PET-OMat-S (machine-learned potential) predicts that AlTiN2 (P4/mmm) has a formation energy per atom of -1.36 eV/atom.

GGA-PBEsol gives CuCdPdLa (F-43m) an a of 6.854 Å, a crystal density of 8.691 g/cc and a mean nearest-neighbor separation of 2.968 Å.

PET-OMat-S (machine-learned potential) gives VMnP2 (P-3m1) a bulk modulus of 143 GPa.

PET-OMat-S (machine-learned potential) gives Ta2Mo3Co3 (Amm2) a volume per atom of 14.5 Å^3/atom.

rev-vdW-DF2 predicts that InBN2 (P-6m2) has a volume per atom of 16.9 Å^3/atom.

PET-MAD-S 1.6 (machine-learned potential) gives Ge5Si3 (P3m1) (+3.6% axial strain along [1-100] at fixed cross-section) (remark: without LO-TO splitting) an ω_max(Γ) of 463 cm^-1.

GGA-PBEsol predicts that pyrophanite (MnTiO3) (R-3) has a theoretical band-gap energy of 1.26 eV.

GW (G0W0@PBE) gives ZnCdTe2 (P-4m2) a theoretical band-gap energy of 1.69 eV.

WC gives NiCo5HfGe6 (Cmm2) (remark: doubtful: the result may owe much to the strain of another method's geometry) a magnetic moment per atom of 0.04 Bohr magnetons per atom.

rVV10 predicts that ZrS3 (zirconium trisulfide) (P21/m) ((001) in-plane biaxial strain of +1%) has a volume per atom of 21.7 Å^3/atom.

MEAM (force field) predicts that Al (aluminum) has an aggregate compressional wave velocity VP of 6.621 km/s, a polycrystalline transverse sound velocity of 3.293 km/s and a Debye temperature ΘD from the average sound velocity of 431.8 K. As measured, it has a longitudinal speed of sound of 6.42 km/s (approximate), a transverse speed of sound of 3.04 km/s (polycrystal, 295 K) and a Debye temperature of 394 K (moderate-temperature value).

GGA-PBEsol gives HfZrN (Cmmm) (at 4 GPa) a density of states at the Fermi level of 0.468 states/eV per atom.

r²SCAN gives Zr3SiGe2O12 (P2) a theoretical band-gap energy of 5.01 eV.

MACE-MPA-0 (machine-learned potential) gives Pb2ZrTiO6 (PZT 50/50) (P4/mmm) (remark: without LO-TO splitting) an ω_max(Γ) of 716 cm^-1.

GGA-PBE predicts that Sn2Zn3Pt3 (Pm) (uniaxially strained by -0.8% along [010]) has a density of electronic states g(E) within roughly 0.2 eV on either side of the Fermi level of 0.406 states/eV per atom, a ΔE vs. the undeformed cell of 0.160 meV atom⁻¹ and a uniaxial tensile stress (negative in compression) of -0.344 GPa.

r2SCAN+rVV10 gives Ag3Cu2NiSn2 (Pmm2) (-2.25% biaxial strain in the (001) plane, other dimensions held) a density of electronic states g(E) within roughly 0.2 eV on either side of the Fermi level of 0.320 states/eV per atom.